DFT results

Q: What does DFT-r2SCAN give for the Au_Ag defect in Sn3AgZr5 (P63/mcm) (1 in every 4 substituted)?
A: The lattice parameter a is 8.736 angstrom, the c is 5.929 angstrom, the average bond length at the dopant site (8 nearest neighbors) is 2.887 angstrom and the relative change in mean atomic volume is 0.107 %.

Task: estimate the optPBE-vdW result for InMgAg2Sr12 (Cmmm) (remark: doubtful: it includes the strain energy of another functional's geometry).
Answer: enthalpy of formation -0.14 eV/atom

Task: estimate the PET-OMat-S (machine-learned potential) result for the (001) facet of Ga3La (C2/m) (13.9 Å thick film).
Answer: surface formation energy 0.85 J m⁻²

Task: estimate the DFT-HSE06 result for the (110) facet of Mo2Ta (P4/mmm) (4.5 Å thick film) (remark: doubtful: it includes the strain energy of another functional's geometry).
Answer: surface formation energy 3.15 J m⁻²

Q: What does HISS give for the (010) facet of GaMnMg2N4 (Pmn21) (11.4 Å thick film)?
A: The ionisation energy is 5.03 eV.

Task: estimate the DFT-PBEsol result for the (101) facet of BiAgF4 (P4/mmm) (6.5 Å thick film).
Answer: E_vac − E_CBM 3.80 eV

Task: estimate the HSE06+D3 result for a two-dimensional (2D) nanosheet of Zr3HfSe8 (R-3m) (1 layer thick).
Answer: effective mass of electrons 0.35 m0

Q: What does DFT-r2SCAN give for K2SCl6 (Fm-3m)?
A: The effective mass of electrons is 0.50 m0.

Q: What does DFT-PBEsol give for Pd2USi2 (Fmmm)?
A: The lattice parameter a is 5.653 angstrom, the lattice parameter b is 5.662 angstrom and the c is 10.24 angstrom.

Q: What does r²SCAN+SOC give for Pd5Pt (P-6m2)?
A: The density of states N(E) averaged over approximately E_F ± 0.2 eV is 2.000 states/eV per atom.

Task: estimate the DFT-PBEsol result for PbGeN6Br2 (Pm).
Answer: highest zone-center phonon frequency of the computed cell 2180 1/cm

Q: What does DFT-HSE06 give for the (11-20) facet of La2CaP (R-3m) (6.0 Å thick film)?
A: The calculated VBM–CBM gap is 0.00 eV.

Task: estimate the AM05 result for Hf substituting for W in ZnWO4 (P2/c) (1 in 4).
Answer: calculated largest eigenvalue gap in the neighborhood of the Fermi level 2.952 eV and calculated energy gap between occupied and unoccupied states 0.000 eV

Task: estimate the r²SCAN+D3(BJ)-ATM result for a two-dimensional (2D) nanosheet of CdV2Br6 (C2/m) (1 layer thick) (remark: not the ground state).
Answer: net magnetic moment μ 0.67 μ_B/atom

Q: What does HISS give for the (100) facet of VCuK2Se4 (Fddd) (4.2 Å thick film)?
A: The E_vac − E_CBM is 3.52 eV.

Task: estimate the MACE-MPA-0 (machine-learned potential) result for the neutral V_Ga defect in GaNiY (Pnma) (24-atom simulation cell, with respect to the elemental phases).
Answer: energy of formation 2.23 eV

Task: estimate the DFT-HSE06 result for Ti3FeMnO8 (Cm) (remark: not the ground state).
Answer: net magnetic moment μ 0.69 μ_B/atom

Task: estimate the mBEEF result for the (010) facet of Pt2SrAs2 (P21/c) (8.9 Å thick film) (remark: doubtful: the cells may differ in a second way, such as a distortion that only some of them made, so their differences needn't come from the stated change).
Answer: density of states N(E) averaged over approximately E_F ± 0.4 eV 0.448 states/eV per atom

Q: What does DFT-HSE06 give for PbZn2Pt6Sb3 (Pm)?
A: The calculated VBM–CBM gap is 0.00 eV.

Task: estimate the DFT-PBEsol result for Sn2CdPb3S6 (P-1).
Answer: lattice parameter a 4.101 angstrom, lattice parameter b 8.195 angstrom and c 9.132 angstrom

Q: What does PET-OMat-S (machine-learned potential) give for a neutral Sc vacancy in Sc2IrCu (Fm-3m) (32-atom cell, from the pure elements)?
A: The energy of formation is 2.93 eV.

Task: estimate the mBEEF result for stibnite Sb2S3.
Answer: calculated largest eigenvalue gap in the neighborhood of the Fermi level 1.521 eV and calculated energy gap between occupied and unoccupied states 1.521 eV
Experimentally, it has a band gap of 1.7 eV (orthorhombic stibnite, single crystal, optical absorption).

Q: What does optPBE-vdW give for the (100) facet of VGe2 (I4/mmm) (9.7 Å thick film)?
A: The E_vac − E_F is 4.84 eV.

Q: What does DFT-PBEsol give for the (100) facet of PtIr2 (I4/mmm) (8.2 Å thick film)?
A: The E_vac − E_F is 5.22 eV.

Q: What does r²SCAN+SOC give for the (110) facet of ZnRhRuV (F-43m) (8.4 Å thick film)?
A: The E_vac − E_F is 4.75 eV.

Task: estimate the MACE-MPA-0 (machine-learned potential) result for Ag4Ba (Fmmm).
Answer: volume per atom 26.1 Å3/atom

Q: What does DFT-r2SCAN give for the Lu_V defect in VO2(R) (1 in every 8 substituted)?
A: The lattice parameter a is 4.573 angstrom, the c is 2.919 angstrom, the average bond length at the dopant site (6 nearest neighbors) is 2.156 angstrom and the relative change in mean atomic volume is 4.635 %.

Task: estimate the HISS result for the (100) facet of MoTaO4 (Cmmm) (3.5 Å thick film) (remark: doubtful).
Answer: E_vac − E_F 6.01 eV

Q: What does DFT-r2SCAN give for the Mo_Cr defect in CrW2V5 (I4/mmm) (1 in every 4 substituted)?
A: The lattice parameter a is 4.273 angstrom, the c is 12.04 angstrom, the average bond length at the dopant site (8 nearest neighbors) is 2.615 angstrom and the relative change in mean atomic volume is 0.979 %.

Task: estimate the PET-OMAD-S (machine-learned potential) result for the neutral Se_Ca defect in La3CaSe4 (Pm-3m) (32-atom simulation cell, with respect to the elemental phases).
Answer: energy of formation 1.11 eV

Task: estimate the DFT-HSE06 result for β-cristobalite SiO2 (I-42d).
Answer: calculated VBM–CBM gap 7.59 eV
When SiO2 (amorphous, fused silica) is measured, the band gap is 9.0 eV (298 K).

Task: estimate the DFT-HSE06 result for the Co_Ag defect in rocksalt AgCl (Fm-3m) (1 in every 16 substituted) (remark: doubtful).
Answer: calculated largest eigenvalue gap in the neighborhood of the Fermi level 1.169 eV
In the lab, undoped AgCl (Fm-3m) shows a band gap of 3.0 eV.